{"formula": "Be4 Se1 Te3", "sg": "No. 215", "xc": "revTPSS", "mean atomic volume [Å³/atom]": 21}
{"formula": "Ge2 Hf1 O8 Zr1", "sg": "No. 3", "case": "(100) biaxial strain, ε = -0.5%", "xc": "r²SCAN", "mean atomic volume [Å³/atom]": 12}
{"formula": "Ni4 P4 Sr1 Zr1", "sg": "No. 12", "case": "under an applied pressure of 6 GPa", "xc": "GGA-PBEsol", "mean atomic volume [Å³/atom]": 13}
{"formula": "Mn3Pt", "sg": "P63/mmc", "case": "+4.5% uniaxial strain along [1-100]", "xc": "PET-OMat-S (machine-learned potential)", "mean atomic volume [Å³/atom]": 13, "experiment": "unstrained Mn3Pt (Pm-3m): volume 14.08 Å³/atom (diffraction)"}